When ZnHgMgS3 [P3m1, no. 156] is calculated with PET-OMAD-S+D3(BJ) (machine-learned potential), the B_0 is 67 GPa.
When ZnNa2GeSe4 [Pc, no. 7] is calculated with DFT-PBEsol, the B_0 is 21 GPa.
When InGaPBi [P3m1, no. 156] is calculated with WC, the B_0 is 51 GPa.
We ran DFT-HSE06 on Al4Ti2Hf [I4/mmm, no. 139] and found that its B_0 is 121 GPa.
When Rb2InScS4 [P-3m1] is calculated with PET-MAD-S 1.6 (machine-learned potential), the B_0 is 50 GPa.
We ran DFT-PBEsol on PbBi2CdO6 [R3, no. 146] and found that its B_0 is 87 GPa.
We ran DFT-PBEsol on Ni2Ge3O8 [C2/m, no. 12] and found that its B_0 is 159 GPa.
We ran SevenNet-l3i5 (machine-learned potential) on Bi2TiHf3P2 [P3m1, no. 156] and found that its B_0 is 102 GPa.
When FeMn2CrSc2 [C2/m, no. 12] is calculated with MACE-MPA-0 (machine-learned potential), the B_0 is 118 GPa.
We ran DFT-r2SCAN on YSi [P21/m] and found that its B_0 is 94 GPa.
When ScInAl2N4 [R3m] is calculated with DFT-PBEsol, the B_0 is 223 GPa.
Experiment gives CuAlO2 (R-3m) a bulk modulus of 200 GPa (high-pressure X-ray diffraction). When β-copper aluminum oxide is calculated with DFT-PBEsol, the B_0 is 112 GPa.
We ran DFT-PBEsol on Sn2CaS3 [I4/mmm, no. 139] and found that its B_0 is 61 GPa.
We ran DFT-PBEsol on Cd3Hg2S2Te3 [Imm2, no. 44] and found that its B_0 is 48 GPa.
We ran PET-OMat-S (machine-learned potential) on Zn3Cd3MgTe7 [R3m, no. 160] and found that its B_0 is 37 GPa.
When ScSbO4 [C2/m, no. 12] is calculated with SevenNet-l3i5 (machine-learned potential), the B_0 is 136 GPa.
We ran DFT-PBEsol on NbInTlRbTe4 [I222, no. 23] and found that its B_0 is 17 GPa.
When CuAgMo3Ti3 [R3, no. 146] is calculated with DFT-PBEsol, the B_0 is 183 GPa.
When Cu2CaSiS3Se [Cm] is calculated with PET-MAD-S 1.6+D3(BJ) (machine-learned potential), the B_0 is 65 GPa.
We ran DFT-PBEsol on V5Hf [P-3m1, no. 164] and found that its B_0 is 164 GPa.
We ran DFT-HSE06 on Rh3IrCr4 [I4/mmm, no. 139] and found that its B_0 is 311 GPa.
When Hf2Ti2Ru [R-3m] is calculated with HISS, the B_0 is 157 GPa.
When Ru5Ni [P-6m2] is calculated with DFT-PBEsol, the B_0 is 321 GPa.
When MnTlAl2 [I4/mmm] is calculated with DFT-PBEsol (remark: not the ground state), the B_0 is 78 GPa.
We ran DFT-PBEsol on NbZrHf2N4 [P-6m2, no. 187] and found that its B_0 is 288 GPa.
When Ga3PAs2 [Imm2, no. 44] is calculated with PET-OMAD-S (machine-learned potential), the B_0 is 69 GPa.
When ordered Zr0.5Ti0.5Au4 [P4/m, no. 83] is calculated with PET-OMAD-S (machine-learned potential), the B_0 is 163 GPa.
We ran MACE-MPA-0 (machine-learned potential) on In2Ir [C2/m, no. 12] and found that its B_0 is 91 GPa.
We ran PET-OMAD-S (machine-learned potential) on LaCaN4 [C2, no. 5] and found that its B_0 is 69 GPa.
We ran DFT-HSE06 on Cd2Cu2MgSr [P-3m1, no. 164] and found that its B_0 is 44 GPa.
We ran rVV10 on ZrLi2I6 [R-3, no. 148] and found that its B_0 is 17 GPa.
When Al3B2P5 [R3m, no. 160] is calculated with DFT-PBEsol, the B_0 is 102 GPa.